DFT results

crystal & space group & system & experimental value & functional & remark & result \\
\hline
trigonal Mg₃TiZn₈ & #156 & tin substitutional on magnesium (Sn_Mg) (next to 4 Mg and 12 Zn), substituted fraction x = 1/9 & - & PET-MAD-S 1.6 (machine-learned potential) & - & substitution energy 0.7 eV \\
RuTlF6 & R-3 & Co substituting for Ru, 1 in 4 & - & DFT-r2SCAN & - & lattice constant a 5.448 Å; lattice constant c 15.25 Å; mean distance from the doped site to its 6 nearest neighbours 1.766 Å; change in volume per atom -4.168 % \\
B1 neodymium(III) nitride(110) slab & - & 8.8 Å thick film & - & DFT-PBEsol & - & net magnetic moment 1.5 μB per atom \\
rhombohedral CoGe₄Pt & #166 & - & - & r²SCAN+rVV10 & - & density of states within about 0.4 eV of the Fermi level 0.280 states/eV per atom \\
wurtz-kesterite CoLi₂S₄Sn & - & - & - & EV93 & - & largest spin moment on one atom 2.387 μB \\
cubic Cu₄LaPt & #216 & neutral platinum vacancy defect (Vac_Pt), 24-atom simulation cell & - & DFT-PBEsol & - & density of states within about 0.4 eV of the Fermi level 0.473 states/eV per atom \\
A15 Cr₃Ir & - & indium substitutional on iridium (In_Ir), substituted fraction x = 1/8 & - & TPSS & doubtful: it includes the strain energy of another functional's geometry & substitution energy 1.9 eV \\
WFe2Al & P4/mmm & (110) surface, 16.1 Å film & - & DFT-r2SCAN & - & surface energy 2.5 J/m² \\
tetragonal BeMgO₄Zn₂ & #121 & - & - & DFT-HSE06 & - & computed widest gap near the Fermi level 3.968 eV; computed gap between filled and empty levels 3.968 eV \\
ScMnRh2 & Fm-3m & - & - & DFT-r2SCAN & - & volume 15 Å³ per atom \\
orthorhombic BaMg₅Pt₂(010) slab & #71 & 12.2 Å thick film & - & vdW-DF-C09 & doubtful: it includes the strain energy of another functional's geometry & surface energy 1.0 J/m² \\
ilmenite-type CuO₃V & #148 & - & - & DFT-HSE06 & - & formation energy -1.8 eV per atom \\
tetragonal LuMnRuSi₂ & #119 & - & - & DFT-r2SCAN & - & density of states within about 0.4 eV of the Fermi level 0.319 states/eV per atom; spin polarisation near the Fermi level 16.20 %; shear modulus (Hill average) 85.78 GPa; Young's modulus (Hill average) 216.4 GPa; elastic constant C11 238.7 GPa; elastic constant C12 111.4 GPa \\
hexagonal molybdenum(IV) telluride & #187 & isolated sheet, 2-layer slab & MoTe2 (P63/mmc): optical gap = 1.19 eV (film, 1 layer, 2 K, photoluminescence) & rVV10 & - & computed band gap 1.0 eV \\
monoclinic MoS₃SeSn & #12 & isolated sheet, 2-layer slab & - & rVV10 & - & density of states within about 0.2 eV of the Fermi level 0.445 states/eV per atom \\
hexagonal scandium monosulphide(10-10) slab & #194 & 12.3 Å thick film & - & HISS & doubtful: it includes the strain energy of another functional's geometry & surface energy 0.9 J/m² \\
NiAgAl3 & R3m & (11-20) surface, 8.5 Å film & - & DFT-r2SCAN & - & work function 4.1 eV \\
In5P4Sb & Cm & - & - & r²SCAN+D3(BJ)-ATM & - & computed smallest direct gap 0.487 eV \\
BaLaO & P4/nmm & C substituting for O, 1 in 8 & - & DFT-r2SCAN & - & density of states within about 0.4 eV of the Fermi level 0.997 states/eV per atom \\
rhombohedral Cl₆CsI & #166 & - & - & DFT-PBEsol & - & volume 32 Å³ per atom \\
orthorhombic PtV₁₁(001) slab & #71 & 12.4 Å thick film & - & DFT-PBEsol & - & density of states within about 0.2 eV of the Fermi level 1.181 states/eV per atom \\
monoclinic S₄Se₆Sn₃Ti₂ & #8 & - & - & rVV10 & - & volume 24 Å³ per atom \\
rhombohedral ordered Sn₀.₅Ge₀.₅Se₀.₂₅Te₀.₇₅ & #160 & bismuth substitutional on germanium (Bi_Ge) (next to 3 Se and 3 Te), substituted fraction x = 1/8 & - & DFT-r2SCAN & - & substitution energy 0.3 eV \\
TaRuFeAl & F-43m & - & - & DFT-r2SCAN & - & hole mass (harmonic mean over directions) 0.397 m_e \\